Hf2Pd2Ge (hafnium palladium germanide) (space group P4/mbm) | DFT-r2SCAN | atomic volume 18.1 Å^3/atom
intermetallic Sc3MnIr4 (space group P4/mmm) | DFT-r2SCAN | atomic volume 16.0 Å^3/atom
ZnPuF5 (space group C2/c) | r²SCAN+U | atomic volume 15.8 Å^3/atom
Cd2P3Cl (space group C2/c) | DFT-r2SCAN | atomic volume 22.6 Å^3/atom [lab value: Cd2P3Cl (Cc): volume = 22.13 Å³/atom (diffraction)]
Hf2AgAu (space group P4mm) | DFT-r2SCAN | atomic volume 19.3 Å^3/atom
CuAu2InO6 (copper gold indium oxide) (space group C2/c) | r²SCAN+U+rVV10 | atomic volume 12.7 Å^3/atom
intermetallic La5Pd5Pt2 (space group C2/m) | DFT-r2SCAN | atomic volume 24.0 Å^3/atom
intermetallic VNi14Zn (space group P4/mmm) | DFT-r2SCAN | atomic volume 10.7 Å^3/atom
RaInIO6 (space group P312) | DFT-r2SCAN | atomic volume 16.8 Å^3/atom
intermetallic ErMg (space group Pm-3m) | DFT-r2SCAN | atomic volume 26.6 Å^3/atom [lab value: volume = 26.49 Å³/atom (diffraction)]
Li2(NH3BH3)(BH4)2 (space group Pnma) | DFT-r2SCAN | atomic volume 7.9 Å^3/atom
intermetallic ScZrPt2 (space group Cmcm) | DFT-r2SCAN | atomic volume 18.4 Å^3/atom
UCrB4 (uranium chromium boride) (space group Pbam) | DFT-r2SCAN | atomic volume 9.8 Å^3/atom
Th5GeSb4 (space group I4/m) | r²SCAN+rVV10 | atomic volume 31.2 Å^3/atom
C11H11F5O3S (space group P-1) | r²SCAN+rVV10 | atomic volume 9.3 Å^3/atom
Li2PaPuSe4 (lithium protactinium plutonium selenide) (space group P2/m) | DFT-r2SCAN | atomic volume 24.1 Å^3/atom